Computed values

Calculations on Rb2ZnTe3 (space group C2/m) with r2SCAN+rVV10 yield a volume per atom of 38 Å³/atom.
In experiments on MgIn2S4 (Fd-3m), the volume is 21.80 Å³/atom (diffraction). With r2SCAN, we obtain for MgIn2S4 (space group P4122) a volume per atom of 22 Å³/atom.
With r2SCAN+rVV10, we obtain for orthorhombic CaBrCl (calcium bromide chloride) (space group Pnma) a volume per atom of 27 Å³/atom.
Calculations on rhombohedral Al2 C4 Ti3 (space group R-3m) with r2SCAN yield a volume per atom of 11 Å³/atom.
Calculations on orthorhombic Pd1 S1 Te1 (space group Pca21) with PBEsol yield a volume per atom of 21 Å³/atom.
With r2SCAN, we obtain for cubic H4 Lu1 Rh3 (space group Pm-3m) a volume per atom of 9 Å³/atom.
With PBE, we obtain for orthorhombic B6 Ce1 Mn2 (space group Immm) a volume per atom of 9 Å³/atom.
As measured, YbZn (Pm-3m) has a volume of 23.90 Å³/atom (diffraction). Calculations on B2 YbZn (space group Pm-3m) with r2SCAN yield a volume per atom of 22 Å³/atom.
Calculations on rhombohedral Ba2 Bi1 Nb1 O6 (space group R-3) with HSE06 yield a volume per atom of 16 Å³/atom.
Calculations on orthorhombic Cr1 O4 Rb1 Tl1 (space group Pnma) with r2SCAN+rVV10 yield a volume per atom of 17 Å³/atom.
With vdW-DF3-opt2, we obtain for Cs2Ag6Cl (space group P-3) (no spin) a volume per atom of 30 Å³/atom.
With r2SCAN, we obtain for PaP3 (space group C2/m) a volume per atom of 19 Å³/atom.
Calculations on orthorhombic O6 Sc2 W1 (space group P212121) with r2SCAN yield a volume per atom of 12 Å³/atom.
With PBEsol, we obtain for rhombohedral As1 Se1 Sn2 (space group R-3m) a volume per atom of 25 Å³/atom.
With r2SCAN, we obtain for orthorhombic Co2 Ge2 O7 Sr1 (space group Cmcm) a volume per atom of 14 Å³/atom.
Calculations on cubic As1 K1 Pt1 (space group P213) with r2SCAN yield a volume per atom of 25 Å³/atom.
Calculations on cubic B1 Er2 Pd6 (space group Fm-3m) with r2SCAN yield a volume per atom of 16 Å³/atom.
Calculations on monoclinic Ag2 Cu2 Ga6 O9 (space group P21/m) with r2SCAN yield a volume per atom of 12 Å³/atom.
With r2SCAN, we obtain for tetragonal K1 O6 Rb1 Ta2 (space group P4/mmm) a volume per atom of 13 Å³/atom.
Measurements on RbBO2 (R-3c) find a volume of 16.12 Å³/atom (293 K, diffraction). Calculations on rhombohedral RbBO2 (rubidium metaborate) (space group R-3m) with r2SCAN yield a volume per atom of 22 Å³/atom.
With r2SCAN, we obtain for AcIn (space group Pm-3m) a volume per atom of 35 Å³/atom.
In the lab, GeS (Pnma) shows a volume of 20.48 Å³/atom (diffraction). With r2SCAN+rVV10, we obtain for cubic germanium monosulfide (space group Fm-3m) a volume per atom of 19 Å³/atom.
Calculations on rhombohedral Ir1 Nb2 Os1 Sn2 (space group R3m) with LDA yield a volume per atom of 19 Å³/atom.
With r2SCAN+rVV10, we obtain for tetragonal B2 Ra1 S4 (space group I422) a volume per atom of 22 Å³/atom.